Calculated properties

When the indium lead phosphide In2PbP2 in Cmcm is calculated with PET-OMAD-S (machine-learned potential), the shear modulus (Hill average) is 16.05 GPa and the Young's modulus (Hill average) is 42.89 GPa.
We ran AM05 on the lead zirconium niobium oxide Pb3ZrNb2O9 in P4/mmm and found that its calculated band gap is 0.00 eV.
When CoNi3Si8 in P4/mmm is calculated with GGA-PBE, the formation energy is -0.39 eV/atom.
When a 2D sheet of GeGa2Te4 is calculated with GGA-PBE (remark: without LO-TO splitting), the highest zone-center phonon frequency is 187 cm-1.
We ran DFT-LDA on the potassium lanthanum titanium oxide KLaTi2O6 in P4/mmm (remark: doubtful) and found that its hole mass (harmonic mean over directions) is 1.110 m_e.
When intermetallic ThAu2 in P6/mmm (3 GPa) is calculated with GGA-PBEsol, the volume is 21.4 Å³/atom. Experimentally, ThAu2 (P6/mmm) at ambient pressure has a volume of 22.06 Å³/atom (diffraction).
When the scandium indium aluminum nitride ScInAlN3 in P4mm is calculated with GGA-PBEsol, the lattice constant a is 3.142 Å, the lattice constant c is 13.23 Å, the density is 5.817 g/cm³ and the mean distance to the nearest neighbour is 2.138 Å.
When the vanadium iron boride VFeB in Pmma is calculated with GGA-PBE, the net magnetic moment is 0.00 μB/atom.
We ran HSE on the cesium sodium indium iodide Cs2NaInI6 in P4/mmm (1.5 GPa) (remark: doubtful: the step to a band edge, which was taken from another method's bands, may not hold here) and found that its calculated smallest direct gap is 0.686 eV.
We ran PBE+U on the sodium cobalt iridium oxide NaCoIrO4 in P4122 and found that its largest spin moment on one atom is 2.620 μB.
We ran GGA-PBEsol on Pb3C2Ge in P3m1 (2 GPa) and found that its lattice constant a is 3.871 Å, its lattice constant c is 10.02 Å, its density is 9.173 g/cm³, its mean distance to the nearest neighbour is 2.342 Å and its mean distance from the Pb site to its first shell of neighbours is 2.320 Å.
We ran HSE on the lithium manganese nitride Li2MnN2 in P-3m1 and found that its largest spin moment on one atom is 3.143 μB.
We ran DFT-LDA on ordered LiTa0.5Nb0.5O3 in R3 (1.5 GPa) (remark: doubtful) and found that its mean electron effective mass is 1.15 m_e.
When ScIn2GaN4 in Cmmm (+2.25% uniaxial strain along [001]) is calculated with GGA-PBE, the energy relative to the unstrained cell is 3.121 meV/atom and the uniaxial stress, positive in tension is 3.810 GPa.
We ran r²SCAN on the strontium lead niobium oxide SrPbNb2O6 in P4/mmm (remark: without LO-TO splitting) and found that its highest zone-center phonon frequency is 615 cm-1.
When ordered Ge0.5Si0.5O2 in P-3m1 is calculated with HSE06@PBE, the calculated smallest direct gap is 5.914 eV.
We ran CHGNet 0.3.0+D3(BJ) (machine-learned potential) on 3C-AlN (-2% uniaxial strain parallel to [001]) and found that its energy relative to the unstrained cell is 1.207 meV/atom and its uniaxial stress, positive in tension is -1.561 GPa.
We ran GGA-PBEsol on intermetallic AuAg2Sn in Pmm2 ((010) in-plane biaxial strain of -0.8%) and found that its lattice constant a is 2.991 Å, its lattice constant b is 9.438 Å, its lattice constant c is 5.292 Å, its density is 11.81 g/cm³, its mean distance to the nearest neighbour is 2.870 Å and its shortest distance from Au to its first shell of neighbours is 2.835 Å.
We ran DFT-LDA on the tungsten molybdenum oxide W2MoO9 in P4/mmm (2 GPa) and found that its volume is 13.4 Å³/atom.
We ran GGA-PBEsol on Ba6N2PSb in P4/mmm and found that its lowest optical phonon at the zone centre (negative if imaginary) is -177.0 cm⁻¹.
We ran GGA-PBEsol on ordered Ca0.5Sr0.5SnO3 in P4/mmm and found that its volume is 13.3 Å³/atom.
When Li2SrTa2O7 in I4/mmm is calculated with r²SCAN, the lowest optical phonon at the zone centre (negative if imaginary) is 73.12 cm⁻¹.
We ran GGA-PBE on TiCuAl2 in Imm2 (+1.5% uniaxial strain along [010]) (remark: doubtful) and found that its uniaxial stress, positive in tension is 2.788 GPa.
We ran DFT-LDA on the yttrium aluminum arsenide YAlAs2 in P4/mmm and found that its elastic constant C33 is 166.2 GPa, its elastic constant C44 is 21.74 GPa, its Poisson's ratio (Hill average) is 0.280, its longitudinal speed of sound in a polycrystal is 5.172 km/s, its transverse speed of sound in a polycrystal is 2.860 km/s and its elastic Debye temperature is 341.4 K.
We ran CHGNet 0.3.0 (machine-learned potential) on diamond cubic Si in Fd-3m and found that its volume is 20.4 Å³/atom. In experiments on it, the volume is 20.02 Å³/atom (300 K, diffraction).
When a 2D sheet of ordered MoS0.5Se1.5 (+0.75% in-plane biaxial strain) is calculated with GFN1-xTB (tight binding) (remark: without LO-TO splitting), the highest zone-center phonon frequency is 352 cm-1.
We ran PET-OMAD-S (machine-learned potential) on ordered Mg0.5Zn0.5O in R-3m and found that its volume is 9.5 Å³/atom.
When PdNiGe2 in P21/m (+1.5% biaxial strain in the (001) plane) is calculated with DFT-LDA, the longest distance from Ni to its first shell of neighbours is 2.898 Å and the strain normal to the (001) plane is -1.813 %.
When the lithium aluminum lead oxide LiAlPb2O6 in Pmm2 is calculated with SevenNet-0 (machine-learned potential), the volume is 14.0 Å³/atom.
We ran PET-MAD-S 1.6 (machine-learned potential) on AgAl4 in P-6m2 (-1% biaxial strain in the (11-20) plane) and found that its volume is 16.1 Å³/atom.
We ran PET-OMAD-S (machine-learned potential) on the indium gold antimonide InAu2Sb3 in P3m1 and found that its volume is 30.2 Å³/atom.
When the gallium scandium oxide GaScO3 in Cm (+1.8% shear deformation between [001] and [010]) is calculated with GGA-PBEsol, the mean electron effective mass is 0.41 m_e.